DFT results

YbH₂O₂Cl (P2₁/m, #11), (010)-oriented surface, slab thickness = 3.5 Å
functional: r2SCAN meta-GGA
remark: doubtful: the average over energy may be far from the value at the Fermi level itself, and can even change the other way
electronic DOS in a window of about ±0.2 eV centered on the Fermi energy: 1.860 states/eV per atom

rocksalt zirconium monocarbide, Ce on the Zr site, on 1 of 16 sublattice sites
functional: DFT-LDA
electronic DOS in a window of about ±0.4 eV centered on the Fermi energy: 0.204 states/eV per atom

W2TiMoTe8 (P-6m2), neutral Mo-on-Te antisite (site 2 of 4), 36-atom cell
functional: rVV10
electronic DOS in a window of about ±0.4 eV centered on the Fermi energy: 0.371 states/eV per atom

CsHg2GaTe4 (I222)
functional: r2SCAN meta-GGA
theoretical max. energy gap near EF: 1.573 eV
theoretical gap between the highest occupied and lowest unoccupied levels: 1.573 eV

Mg₈In (I4/mmm, #139), neutral vacancy on the Mg sublattice (next to 2 In and 10 Mg), 27-atom supercell
functional: HSE03
electronic DOS in a window of about ±0.4 eV centered on the Fermi energy: 0.395 states/eV per atom

Pt₆Ni₅Al (C2/m, #12), (100)-oriented surface, slab thickness = 19.4 Å
functional: BEEF-vdW
magnetization M: 0.37 μB per atom

MgYRh4Sb2 (R-3m), (11-20) surface, 11.1 Å film
functional: DFT (PBEsol)
electronic DOS in a window of about ±0.2 eV centered on the Fermi energy: 0.612 states/eV per atom

YAgSSe (P2₁, #4)
functional: MS0
ΔEf: -1.39 eV/atom

ScAlTa₂O₈ (P2/m, #10)
functional: HSE06 hybrid DFT
theoretical max. energy gap near EF: 3.451 eV
theoretical gap between the highest occupied and lowest unoccupied levels: 3.451 eV

Mg₃Ir₂PtIn₃ (P6̄2m, #189), neutral antisite Pt on the Ir sublattice, 27-atom supercell
functional: r2SCAN meta-GGA
mean radial displacement of the defect's first coordination shell (positive outward): 0.018 Å
displacement d_max of the most displaced host atom: 0.047 Å

Mo2AlC (R3m), (11-20) surface, 4.5 Å film
functional: HISS
work function φ: 3.89 eV

Ni₃Si (trinickel silicide) (Pm3̄m, #221), Na on the Si site, on 1 of 8 sublattice sites
functional: r²SCAN-L
remark: doubtful
net spin magnetic moment per cell: 3.009 Bohr magnetons

FeRh₂In (Fm3̄m, #225), (110)-oriented surface, slab thickness = 8.7 Å
functional: HSE06 hybrid DFT
remark: doubtful: it includes the strain energy of another functional's geometry
surface formation energy: 1.72 J m-2

Mg₃Y₃Pd₂Au (P6̄2m, #189), (101̄0)-oriented surface, slab thickness = 12.9 Å
functional: PET-MAD-S 1.6 (machine-learned potential)
surface formation energy: 1.23 J m-2

SrIrZnSn (R3m), (11-20) surface, 6.6 Å film
functional: HSE06 hybrid DFT
work function φ: 3.30 eV

ordered TiPtS₀.₅Se₃.₅ (P3m1, #156), Sb on the Se site (site 6 of 7), on 1 of 21 sublattice sites
functional: rVV10
ΔE_sub: 1.59 eV

RuZnO₄ (P2/c, #13)
functional: DFT (PBEsol)
mean atomic volume: 10.5 Å3/atom

ordered In₀.₂₅Ga₀.₇₅As₀.₂₅Sb₀.₇₅ (Cm, #8), (010)-oriented surface, slab thickness = 11.0 Å
functional: r2SCAN meta-GGA
electronic DOS in a window of about ±0.2 eV centered on the Fermi energy: 0.398 states/eV per atom

ZrCuSn (P6₃mc, #186), neutral vacancy on the Cu sublattice, 36-atom supercell, referenced to the pure elements
functional: r2SCAN meta-GGA
formation enthalpy: 0.35 eV

TaIr₂Ga (I4/mmm, #139), (100)-oriented surface, slab thickness = 8.0 Å
functional: rMS-RPBEl
surface formation energy: 2.68 J m-2

CaMgTaN₃ (P2₁/m, #11), (100)-oriented surface, slab thickness = 11.5 Å
functional: DFT (PBEsol)
electron affinity χ: 2.05 eV

In2PAs (Cm), neutral P vacancy (site 2 of 4), 32-atom cell, from the pure elements
functional: r2SCAN meta-GGA
formation enthalpy: 2.75 eV

Ti₃Pd₃Ge₂Si (P6̄2m, #189)
functional: PET-OMat-S (machine-learned potential)
bulk modulus K: 152 GPa

Nb (niobium metal), thin (001)-oriented layer, thickness ≈ 14 Å, Mo substituted for the outermost Nb
functional: rMS-RPBEl
electronic DOS in a window of about ±0.2 eV centered on the Fermi energy: 0.777 states/eV per atom

ordered Al₁.₅Ga₂.₅C₃ (Pm, #6)
functional: LAK
remark: doubtful: it includes the strain energy of another functional's geometry
ΔEf: 0.20 eV/atom

RaMnTeO₆ (P312, #149), neutral Te interstitial, 27-atom supercell, referenced to the pure elements
functional: r2SCAN meta-GGA
formation enthalpy: 4.82 eV

AgTl₂I₃ (R3̄, #148), Br on the I site (1-fold site), on 1 of 18 sublattice sites
functional: HSE06 hybrid DFT
ΔE_sub: -0.24 eV

TiSi2-type RuAl₂
functional: TM
theoretical VBM–CBM gap: 0.16 eV
experiment: band gap = 0.3 eV (polycrystal, 95% dense, Arrhenius fit of resistivity above 500 K)

Ti₄N₃ (Cmmm, #65), W on the Ti site (5-fold site), on 1 of 16 sublattice sites
functional: vdW-DF2
remark: doubtful: it includes the strain energy of another functional's geometry
ΔE_sub: 2.95 eV

HfFeCo₄ (F4̄3m, #216)
functional: PBEsol+DMFT
long-time d-shell moment in the paramagnet (maximum over sites): 2.587 Bohr magnetons
largest unscreened (instantaneous) d-shell local moment: 2.786 Bohr magnetons

Sr₅Au₂Ag (Fmmm, #69)
functional: HSE12s
electronic DOS in a window of about ±0.4 eV centered on the Fermi energy: 0.579 states/eV per atom

Ta₂NbW₃Mo₆ (Immm, #71)
functional: PET-OMat-S (machine-learned potential)
bulk modulus K: 248 GPa